{"compound": "Ra2LaCu2CoO7", "space_group": "Pmmm", "method": "r²SCAN+U", "cell volume per atom [Å3/atom]": 15}
{"compound": "sodium silver manganese chloride (Na2Ag2MnCl6)", "space_group": "C2/m, #12", "method": "r²SCAN+U+rVV10", "cell volume per atom [Å3/atom]": 22}
{"compound": "ErVB4", "space_group": "Pbam", "experiment": "volume = 9.90 Å³/atom (293 K, diffraction)", "method": "r²SCAN", "cell volume per atom [Å3/atom]": 10}
{"compound": "intermetallic PdZn8", "space_group": "I4/mmm, #139", "method": "r²SCAN", "cell volume per atom [Å3/atom]": 14}
{"compound": "Rb2TeO3", "space_group": "P-3, #147", "experiment": "Rb2TeO3 (C2/m): volume = 22.73 Å³/atom (diffraction)", "method": "r²SCAN", "cell volume per atom [Å3/atom]": 23}
{"compound": "lanthanum osmium oxide (La5Os2O12)", "space_group": "C2/m, #12", "method": "r²SCAN", "cell volume per atom [Å3/atom]": 15}
{"compound": "LaYBi", "space_group": "Cmcm", "method": "r²SCAN+rVV10", "cell volume per atom [Å3/atom]": 31}
{"compound": "Na2ZrSiO5", "space_group": "P21/c", "experiment": "volume = 12.52 Å³/atom (diffraction)", "method": "r²SCAN", "cell volume per atom [Å3/atom]": 13}
{"compound": "La2H2I3Cl", "space_group": "P3m1", "method": "r²SCAN+rVV10", "cell volume per atom [Å3/atom]": 28}
{"compound": "La2Pd3AgSb4", "space_group": "P-4m2", "method": "r²SCAN", "cell volume per atom [Å3/atom]": 23}
{"compound": "Zr2NbIn", "space_group": "P4/mmm", "method": "r²SCAN", "cell volume per atom [Å3/atom]": 21}
{"compound": "CoPd6Zn5", "space_group": "Immm", "method": "r²SCAN", "cell volume per atom [Å3/atom]": 14}